Calculations on orthorhombic Ni1 V2 (Fmmm, no. 69) with r2SCAN+rVV10 yield a DOS within ~0.2 eV of E_F of 0.960 states/eV per atom and an average Fermi velocity of 3.474 10⁵ m/s. With r2SCAN+SOC, we obtain for SrCaAu2Zn (Imm2) (+1% uniaxial strain along [001]) a DOS within ~0.2 eV of E_F of 0.427 states/eV per atom, a strain energy E_s of 0.471 meV per atom and a uniaxial stress (tension positive) of 0.639 GPa. With HSE06, we obtain for cubic Nb1 O1 (Pm-3m, no. 221) (+3% biaxial strain in the (110) plane, other dimensions held) a DOS within ~0.2 eV of E_F of 0.231 states/eV per atom, a strain energy E_s of 40.99 meV per atom and a mean biaxial stress (tension positive) of 16.73 GPa. With PBEsol, we obtain for trigonal Ca1 Ga2 Pt2 Sc1 (P-3m1, no. 164) a DOS within ~0.2 eV of E_F of 0.571 states/eV per atom, a polycrystalline shear modulus in the Voigt-Reuss-Hill approximation of 33.12 GPa, a polycrystalline Young's modulus (Hill) of 87.97 GPa, an elastic stiffness coefficient c11 of 189.3 GPa, an elastic stiffness coefficient c12 of 111.5 GPa and an elastic stiffness coefficient c13 of 52.91 GPa. Calculations on tetragonal Al2 Ni3 Ti2 Zn1 (P-4m2, no. 115) with LDA yield a DOS within ~0.2 eV of E_F of 0.549 states/eV per atom. With HISS, we obtain for tetragonal Fe3 Mo1 Si2 (P4/mmm, no. 123) (+0.8% uniaxial strain along [001]) a DOS within ~0.2 eV of E_F of 0.252 states/eV per atom. Calculations on orthorhombic Au1 Pt1 V1 W1 (Pmmm, no. 47) with PBEsol yield a DOS within ~0.2 eV of E_F of 0.884 states/eV per atom, an average Fermi velocity of 3.302 10⁵ m/s, a polycrystalline shear modulus in the Voigt-Reuss-Hill approximation of 118.6 GPa, a polycrystalline Young's modulus (Hill) of 309.7 GPa, a ħω_p (directional average) of 5.157 eV and a direction-averaged ρλ of 8.331 10⁻¹⁶ Ω m². Calculations on trigonal Cd1 Se2 Sn2 Te1 (P3m1, no. 156) (-1.5% biaxial strain in the (0001) plane) with MS2 yield a DOS within ~0.2 eV of E_F of 0.050 states/eV per atom. With LDA, we obtain for cubic Li1 Ni4 Sb1 (F-43m, no. 216) a DOS within ~0.2 eV of E_F of 0.836 states/eV per atom. With HSE06, we obtain for tetragonal Cu1 In3 Pd4 (P4/mmm, no. 123) a DOS within ~0.2 eV of E_F of 0.284 states/eV per atom. With r2SCAN, we obtain for tetragonal Co1 Cu1 Ni1 (I4mm, no. 107) a DOS within ~0.2 eV of E_F of 0.699 states/eV per atom, an average Fermi velocity of 3.913 10⁵ m/s, a spin polarisation in the vicinity of the Fermi level of -61.29 % and a maximum local spin moment of 1.978 Bohr magnetons. Calculations on cubic In1 Mg1 Sc2 (Fm-3m, no. 225) with PBEsol yield a DOS within ~0.2 eV of E_F of 0.848 states/eV per atom, an average Fermi velocity of 2.369 10⁵ m/s, a polycrystalline shear modulus in the Voigt-Reuss-Hill approximation of 35.43 GPa, a polycrystalline Young's modulus (Hill) of 90.15 GPa, an elastic stiffness coefficient c11 of 81.37 GPa and an elastic stiffness coefficient c12 of 58.24 GPa. Calculations on monoclinic Ti1 Zr1 (P2_1/m, no. 11) (on the lattice of TiTa) with MS1 (remark: doubtful: a control may not isolate what it is meant to, or may not be quite as described) yield a DOS within ~0.2 eV of E_F of 1.191 states/eV per atom. With OFR2, we obtain for trigonal BaSi2 (P-3m1) (at 4 GPa) (remark: doubtful) a DOS within ~0.2 eV of E_F of 0.347 states/eV per atom. With PBEsol, we obtain for rhombohedral Au1 Ni1 Y1 Zn1 (R3m, no. 160) (+2.25% biaxial strain in the (0001) plane) a DOS within ~0.2 eV of E_F of 0.570 states/eV per atom, an average Fermi velocity of 5.326 10⁵ m/s, a strain energy E_s of 9.067 meV per atom and a mean biaxial stress (tension positive) of 3.487 GPa. Calculations on gray tin (Sn) (+1.6% uniaxial strain along [001]) with rSCAN yield a DOS within ~0.2 eV of E_F of 0.033 states/eV per atom. Calculations on tetragonal Co1 Ga2 (P4/mmm, no. 123) (-2% biaxial strain in the (110) plane) with HSE06 yield a DOS within ~0.2 eV of E_F of 0.391 states/eV per atom and an average Fermi velocity of 7.051 10⁵ m/s. With LDA, we obtain for orthorhombic Ir1 Ti1 (Cmmm, no. 65) (+1.5% biaxial strain in the (001) plane, other dimensions held) a DOS within ~0.2 eV of E_F of 0.821 states/eV per atom and an average Fermi velocity of 3.468 10⁵ m/s. Calculations on tetragonal Ca1 Pt2 Sn1 Ti1 (I-4m2, no. 119) with r2SCAN+SOC yield a DOS within ~0.2 eV of E_F of 0.692 states/eV per atom. Calculations on trigonal C4 Mo1 Si2 Ti1 (P3m1, no. 156) (at 4 GPa) with r2SCAN+SOC yield a DOS within ~0.2 eV of E_F of 0.222 states/eV per atom. Calculations on trigonal Pt2 Sn1 Zn2 (P-3m1, no. 164) with r2SCAN yield a DOS within ~0.2 eV of E_F of 0.360 states/eV per atom, a ħω_p (directional average) of 6.803 eV, an in-plane Drude plasma frequency of 7.339 eV, a Drude plasma frequency for light polarized along c of 5.579 eV, a direction-averaged ρλ of 10.28 10⁻¹⁶ Ω m² and a ρλ perpendicular to the c-axis of 9.143 10⁻¹⁶ Ω m². Calculations on tetragonal Au1 Pd2 Zr1 (I4/mmm, no. 139) with OFR2 yield a DOS within ~0.2 eV of E_F of 0.328 states/eV per atom and an average Fermi velocity of 5.864 10⁵ m/s. With r2SCAN, we obtain for L12 Fe3Ga (Pm-3m) a DOS within ~0.2 eV of E_F of 0.388 states/eV per atom, an average Fermi velocity of 3.610 10⁵ m/s, a spin polarisation in the vicinity of the Fermi level of -42.89 % and a maximum local spin moment of 2.586 Bohr magnetons. In the lab, Fe3Ga (Fm-3m) shows an ordered moment of 2.5 μB (for Fe). With r2SCAN+rVV10, we obtain for cubic Mn1 Pt3 (Pm-3m, no. 221) (on the lattice of MnFe3) a DOS within ~0.2 eV of E_F of 0.557 states/eV per atom, an average Fermi velocity of 5.387 10⁵ m/s, a spin polarisation in the vicinity of the Fermi level of 28.89 % and a maximum local spin moment of 3.816 Bohr magnetons. In the lab, unstrained Mn1 Pt3 (Pm-3m) shows an ordered moment of 3.6 μB (for Mn, 77 K, neutron diffraction with magnetization). With r2SCAN, we obtain for orthorhombic Ba1 Cd3 Te4 (Cmmm, no. 65) a DOS within ~0.2 eV of E_F of 0.497 states/eV per atom. With rMS-RPBEl, we obtain for Zr4CuAg (P4/mmm) (on the lattice of Zr4AuAg) a DOS within ~0.2 eV of E_F of 0.644 states/eV per atom. Calculations on tetragonal Au2 Cu3 (I4/mmm, no. 139) (at 3 GPa) with AM05 yield a DOS within ~0.2 eV of E_F of 0.294 states/eV per atom. With PBEsol, we obtain for half-Heusler LiAlGe a DOS within ~0.2 eV of E_F of 0.031 states/eV per atom, a polycrystalline shear modulus in the Voigt-Reuss-Hill approximation of 52.33 GPa, a polycrystalline Young's modulus (Hill) of 121.7 GPa, an elastic stiffness coefficient c11 of 121.2 GPa, an elastic stiffness coefficient c12 of 29.51 GPa and an elastic stiffness coefficient c44 of 57.15 GPa. With HISS, we obtain for trigonal Si1 Ta2 (P-3m1, no. 164) (-3% biaxial strain in the (10-10) plane) a DOS within ~0.2 eV of E_F of 0.231 states/eV per atom, an average Fermi velocity of 6.207 10⁵ m/s, a strain energy E_s of 16.16 meV per atom and a mean biaxial stress (tension positive) of -6.303 GPa. Calculations on trigonal C1 Hf2 Ti2 (P-3m1, no. 164) (on the lattice of Hf2Ti2O) with HSEsol yield a DOS within ~0.2 eV of E_F of 0.391 states/eV per atom. Calculations on tetragonal Al1 Cu6 Rh1 (P4/mmm, no. 123) with HSE06 (remark: doubtful) yield a DOS within ~0.2 eV of E_F of 0.203 states/eV per atom. With LDA, we obtain for LaPd4Cu (Cmmm) a DOS within ~0.2 eV of E_F of 0.509 states/eV per atom.